{"compound": "Cd2 Cl2 P1", "space_group": "P21/c, #14", "method": "GGA-PBE", "theoretical energy gap [eV]": 1.42}
{"compound": "Ac1 Au2", "space_group": "P6/mmm, #191", "method": "r²SCAN", "magnetic moment [μB/atom]": 0.00}
{"compound": "Ga3 Sc3 Ti2", "space_group": "P63/mcm, #193", "method": "GGA-PBE", "formation energy [eV per atom]": -0.48}
{"compound": "Mn1 P1 Rb1", "space_group": "P4/nmm, #129", "method": "r²SCAN", "cell volume per atom [Å³ per atom]": 24.8}
{"compound": "CaI2O8", "space_group": "P2", "method": "r²SCAN", "formation energy [eV per atom]": -0.75}
{"compound": "In2 Mg1 Po4", "space_group": "I-4, #82", "method": "r2SCAN+rVV10", "magnetic moment [μB/atom]": 0.00}
{"compound": "Br3 Lu2 O3 Sb1", "space_group": "C2/m, #12", "method": "DD-r2SCANH with spin-orbit coupling", "offset of the lowest direct gap above the band gap computed with DD-r²SCANH [eV]": 0.58}
{"compound": "natisite-type lithium vanadyl silicate", "method": "r²SCAN", "magnetic moment [μB/atom]": 0.00}
{"compound": "Ag3 Ba3 Bi2 Sb1", "space_group": "P-6m2, #187", "method": "HSE", "cell volume per atom [Å³ per atom]": 33.2}
{"compound": "Lu1 S2 Tl1", "space_group": "R-3m, #166", "method": "r²SCAN", "cell volume per atom [Å³ per atom]": 25.1}
{"compound": "CoVCl6", "space_group": "R-3", "method": "r2SCAN+U+rVV10", "remark": "the magnetic order is undecided", "maximum local magnetic moment [μB]": 2.65, "saturation magnetization [T]": 0.00, "energetic preference for ferromagnetism over the lowest-lying alternative ordering [meV per magnetic atom]": -13}
{"compound": "BeTe", "space_group": "P42/mnm", "method": "r²SCAN", "formation energy [eV per atom]": -0.40}
{"compound": "Bi1 K3 O4", "space_group": "P-1, #2", "method": "r²SCAN", "cell volume per atom [Å³ per atom]": 18.9, "experiment": "volume = 18.71 Å³/atom (diffraction)"}
{"compound": "I1 Nb1", "space_group": "P63/m, #176", "method": "r2SCAN+rVV10", "magnetic moment [μB/atom]": 0.00}
{"compound": "sodium gallate (NaGaO2)", "space_group": "I-42d, #122", "method": "HSE", "theoretical energy gap [eV]": 4.53}
{"compound": "Co2 Se4 Si1", "space_group": "Pban, #50", "method": "r2SCAN+rVV10", "maximum local magnetic moment [μB]": 2.16, "saturation magnetization [T]": 0.00, "energetic preference for ferromagnetism over the lowest-lying alternative ordering [meV per magnetic atom]": -151.7}
{"compound": "ordered Cs0.5K0.5ClO4", "space_group": "P4, #75", "method": "HSE", "cell volume per atom [Å³ per atom]": 18.4}
{"compound": "Cu2 Se3 Si1", "space_group": "Cc, #9", "method": "HSE", "theoretical energy gap [eV]": 1.45}
{"compound": "Cu1 La1 Se2", "space_group": "P21/c, #14", "method": "GGA-PBE", "formation energy [eV per atom]": -1.33}
{"compound": "Cl4 Fe1 Na2", "space_group": "Pbam, #55", "method": "r2SCAN+U+rVV10", "crystallographic density D_x [g/cm³]": 2.69, "signed distance to the hull of all other phases (positive above) [meV atom⁻¹]": 3}
{"compound": "Au4 Cs4 Hg1", "space_group": "P-3m1, #164", "method": "GGA-PBE", "cell volume per atom [Å³ per atom]": 55.5}
{"compound": "F3 Pd1 Tl1", "space_group": "Pm-3m, #221", "method": "HSE", "theoretical energy gap [eV]": 3.45}
{"compound": "C1 Cl3 N1", "space_group": "Pnma, #62", "method": "r2SCAN+D4", "formation energy [eV per atom]": 0.04}
{"compound": "cobalt blue (CoAl2O4)", "system": "double counting: following, kelvin: 1200", "method": "PBEsol+DMFT at 1200 K, paramagnetic", "band gap of the paramagnetic state from DMFT [eV]": 5.7, "maximum single-axis long-lived local moment of the paramagnetic phase from DMFT [μB]": 2.9, "maximum instantaneous local moment along a single axis (DMFT) [μB]": 2.89, "experiment": "CoAl2O4 (Fd-3m): band gap = 3.9 eV (powder, nanostructure, diffuse reflectance)"}